HSE06+D3 predicts that MgPd7Se16O40 (P-1) has a calculated bandgap of 3.08 eV.
r2SCAN gives Hf₃Al₂ (P4₂/mnm) a calculated bandgap of 0.00 eV.
HSEsol predicts that Pb7MgSn8Te16 (Cm) has a calculated bandgap of 0.28 eV.
HSE06+D3 gives KAg2SbS4 (I-42m) a calculated bandgap of 1.34 eV.
r2SCAN gives Hf₇IrPd₁₆Sn₈ (Fm-3m) a calculated bandgap of 0.00 eV.
HSE06 gives Li12Pa3IrSe16 (P1) a calculated bandgap of 0.54 eV.
r2SCAN gives Ca₆ZrO₈ (Fm-3m) a calculated bandgap of 4.63 eV.
HSE06 gives Hg₂CdS₃ (Cc) a calculated bandgap of 0.95 eV.
DD-r2SCANH predicts that TiSi₂O₆ (C2) has a calculated bandgap of 8.44 eV.
DD-RSH-CAM with spin-orbit coupling predicts that Ba₂Si₅N₈ (Pmn2₁) has a calculated bandgap of 4.90 eV. In experiments on it, the optical gap is 4.0 eV (reflection spectrum).
r2SCANh gives Zn8Al15VO32 (R-3m) a calculated bandgap of 2.54 eV.
TASK gives LaAlH₆ (R-3m) a calculated bandgap of 3.85 eV.
r2SCAN+U predicts that Li₁₂BiFe₄O₃(HPO₄)₃(PO₄)₄(OH) (P1) has a calculated bandgap of 1.07 eV.
r2SCANh predicts that calcium indate (Fd-3m) has a calculated bandgap of 3.45 eV. As measured, CaIn2O4 (orthorhombic, Pnma) has a band gap of 3.88 eV (powder, diffuse reflectance).
HSE06 gives K₃Cu₃P₂ (R-3m) a calculated bandgap of 2.09 eV.
HSE06 gives potassium tetraselenoantimonate (R3c) a calculated bandgap of 2.39 eV.
HSE06 gives Sm₂InTe (Cmcm) (remark: 4f levels left out) a calculated bandgap of 0.00 eV.
HSE06 gives Mg₅SeS₄ (R-3m) a calculated bandgap of 2.95 eV.
r2SCAN+rVV10 predicts that ScTi₃N₄ (Pm-3m) has a calculated bandgap of 0.00 eV.
DD-RSH-CAM with spin-orbit coupling predicts that Bi₂MgO₄ (C2/m) has a calculated bandgap of 3.99 eV.
r2SCAN predicts that tetragonal TiRh has a calculated bandgap of 0.00 eV. When TiRh (phase not stated) is measured, the band gap is 0 eV (a metal, no gap).
r2SCANh predicts that LuY3Bi8Ta4O28 (P2/m) has a calculated bandgap of 3.48 eV.
HSE06 gives Ba₂Cu₂ThS₅ (C2/m) a calculated bandgap of 1.66 eV. Experimentally, it has a band gap of 1.86 eV (single crystal, single-crystal optical measurement).
r2SCAN+rVV10 predicts that La₄AuI₅ (C2/m) has a calculated bandgap of 0.00 eV.
HSE06 predicts that Hg4TeSe3 (Pmn21) has a calculated bandgap of 0.00 eV.
DD-r2SCANH with spin-orbit coupling predicts that monoclinic strontium aluminate has a calculated bandgap of 8.08 eV. When it is measured, the optical gap is 6.5 eV (onset of fundamental absorption in VUV spectra).
PBEsol gives CaMgSb (P4/nmm) a calculated bandgap of 0.00 eV.
r2SCAN predicts that CaCuGe₃ (Cmmm) has a calculated bandgap of 0.00 eV.
r2SCAN gives Cr3C (Pnma) a calculated bandgap of 0.00 eV.
G0W0 with spin-orbit coupling predicts that AlGeO3 (P-31m) has a calculated bandgap of 6.18 eV.
HSE06 gives Ca₇NbSi₄O₁₇F (Pc) a calculated bandgap of 5.59 eV.
DD-RSH-CAM with spin-orbit coupling gives CdBeTe₂ (Pna2₁) a calculated bandgap of 2.73 eV.